Formula	Space group	Functional	Volume [Å³ per atom]	measured
CdI2-type palladium ditelluride	-	r2SCAN	25	volume 23.90 Å³/atom (113 K, diffraction)
rhombohedral Mg₂ScSbO₆	R3	r2SCAN	11	-
monoclinic In₆Se₇	P2₁/m	PBEsol	25	In6Se7 (P21): volume 25.55 Å³/atom (diffraction)
SnGe3	P-4m2	r²SCAN+rVV10	25	-
monoclinic Na₃GeTe₃	P2₁/c	r2SCAN	32	-
orthorhombic TiNbB₂	Amm2	r2SCAN	11	-
cubic Pt₃Bi₂S₂	I2₁3	HSEsol	21	volume 21.25 Å³/atom (diffraction)
BaSr2Ag4	Immm	r2SCAN	31	-
rhombohedral CsMgH₃	R3̄m	r2SCAN	17	-
Sr2Mg16In	Cm	r2SCAN	25	-
tetragonal barium bismuth tantalate	I4/mmm	HSEsol	13	volume 14.09 Å³/atom (diffraction)
tetragonal SmAlGe	I4₁md	r2SCAN	22	-
MgGa2SnN4	Pmn21	r²SCAN+rVV10	12	-
orthorhombic Ag₃PTe₂S₂	Pmn2₁	r2SCAN	25	-
monoclinic HgPdP₂O₇	C2/c	r²SCAN+rVV10	13	-
orthorhombic strontium hexafluorozirconate	Cmme	r2SCAN	14	-
rhombohedral K₄CdP₂	R3̄m	r2SCAN	36	-
tetragonal CaCu₉Cd₂	P4/mbm	r2SCAN	14	-
orthorhombic Na₃Cd₄	Immm	r²SCAN+rVV10	24	-
SrGa2N2	R-3m	r2SCAN	14	-
rhombohedral Pt₃Cd₂In₂	R3̄m	r2SCAN	19	-
Sn2Te5	R-3m	r2SCAN	32	-
Ac3GeSe2	Immm	r2SCAN	33	-
rhombohedral MgZr₂N	R3̄m	r2SCAN	18	-
orthorhombic TaNbB	Cmcm	r²SCAN+rVV10	13	-
orthorhombic LiIn₃P₂S₂	Fmm2	r2SCAN	24	-
orthorhombic LuMnSi	Pnma	r²SCAN+rVV10	18	volume 17.65 Å³/atom (diffraction)
monoclinic Pd(HF₂)F₄	C2/c	r2SCAN	12	-
orthorhombic AuGe₄	Ccce	r2SCAN	19	-
calcium-ferrite-type CaGa2O4	Pnma	r²SCAN+rVV10	10	CaGa2O4 (P21/c): volume 13.29 Å³/atom (diffraction)
NbIr2	I41/amd	r2SCAN	15	-
cubic Sc₃SbTe₃	I4₁32	r²SCAN+rVV10	28	-